DFT results

monoclinic RbTlMnBr4 (space group P2_1/m) was studied in r2SCAN+U+rVV10, where its volume per atom equals 34.0 A^3/atom. orthorhombic KMgGaF6 (space group Imma) was studied in DFT-r2SCAN, where its volume per atom equals 14.5 A^3/atom. Within DFT-r2SCAN, hexagonal Sc3Zr3MnAs2 (space group P-62m) is found to have a volume per atom of 19.8 A^3/atom. Within DFT-r2SCAN, Mn (space group I4/mmm) is found to have a volume per atom of 14.9 A^3/atom. In experiments on Mn (I-43m), the volume is 12.21 Å³/atom (298 K, diffraction). Within DFT-r2SCAN, orthorhombic Ca(HF2)F (space group Cmce) is found to have a volume per atom of 10.6 A^3/atom. monoclinic C10H6O4 (space group P2_1/c) was studied in r2SCAN+rVV10, where its volume per atom equals 9.5 A^3/atom. Measurements on C10H6O4 (P21/c) find a volume of 10.03 Å³/atom (120 K, diffraction). Within DFT-r2SCAN, TaIrB (space group Pmma) is found to have a volume per atom of 12.4 A^3/atom. Within DFT-r2SCAN, tetragonal Ba2AuZn4Al3 (space group P-4m2) is found to have a volume per atom of 22.6 A^3/atom. monoclinic Sr2Pd6Sn (space group C2/m) was studied in DFT-r2SCAN, where its volume per atom equals 20.1 A^3/atom. trigonal Ba2PdPtO6 (space group P-3m1) was studied in DFT-r2SCAN, where its volume per atom equals 15.1 A^3/atom. Within r2SCAN+U, K2NpI2Cl4 (space group I4/mmm) is found to have a volume per atom of 36.1 A^3/atom. HfGa2Ge (space group I4/mmm) was studied in DFT-r2SCAN, where its volume per atom equals 17.1 A^3/atom. Within DFT-r2SCAN, trigonal CuAg8 (space group P-31m) is found to have a volume per atom of 16.7 A^3/atom. HfPd3Ga2 (space group P-3m1) was studied in DFT-r2SCAN, where its volume per atom equals 15.7 A^3/atom. Within r2SCAN+rVV10, monoclinic TlPmSiS4 (space group P2_1/m) is found to have a volume per atom of 24.6 A^3/atom. Sr2Rh4IrSn3 (space group P-4m2) was studied in DFT-r2SCAN, where its volume per atom equals 21.3 A^3/atom. Within DFT-r2SCAN, rhombohedral Bi6AsO12 (space group R-3) is found to have a volume per atom of 14.7 A^3/atom. Within r2SCAN+rVV10, triclinic C9H12N8 (space group P-1) is found to have a volume per atom of 8.9 A^3/atom. Within DFT-r2SCAN, FeNi9Sn2 (space group P4/mmm) is found to have a volume per atom of 12.0 A^3/atom. Within r2SCAN+rVV10, orthorhombic K8Bi2Te (space group Immm) is found to have a volume per atom of 40.6 A^3/atom. Within DFT-r2SCAN, Sc4Mg3Zn (space group P4/mmm) is found to have a volume per atom of 22.0 A^3/atom. Within DFT-r2SCAN, Pd2Bi (space group I4/mmm) is found to have a volume per atom of 18.6 A^3/atom. Within r2SCAN+U, triclinic V7(PO4)6 (space group P-1) is found to have a volume per atom of 11.2 A^3/atom. monoclinic Rb3CeY2S6 (space group C2/m) was studied in r2SCAN+rVV10, where its volume per atom equals 27.9 A^3/atom. Within DFT-r2SCAN, orthorhombic Ca7CoN6 (space group Pbcn) is found to have a volume per atom of 15.4 A^3/atom. Within DFT-r2SCAN, trigonal NaPdAlF6 (space group P-31c) is found to have a volume per atom of 12.6 A^3/atom. Within DFT-r2SCAN, monoclinic MnNi4Si (space group C2/m) is found to have a volume per atom of 10.9 A^3/atom. Within r2SCAN+U, Tutton salt Rb2Cu(SO4)2·6H2O is found to have a volume per atom of 11.0 A^3/atom. Experimentally, Rb2Cu(SO4)2·6H2O (P21/c) has a volume of 11.08 Å³/atom (298 K, diffraction). Within DFT-r2SCAN, CoSi64 (space group R-3m) is found to have a volume per atom of 19.9 A^3/atom. Within DFT-r2SCAN, cubic Ag2TaSbO6 (space group Fm-3m) is found to have a volume per atom of 12.2 A^3/atom. rhombohedral Sr2AuAl6Si4 (space group R-3m) was studied in DFT-r2SCAN, where its volume per atom equals 21.6 A^3/atom. Within DFT-r2SCAN, monoclinic Er3Cu4Sn4 (space group C2/m) is found to have a volume per atom of 20.1 A^3/atom.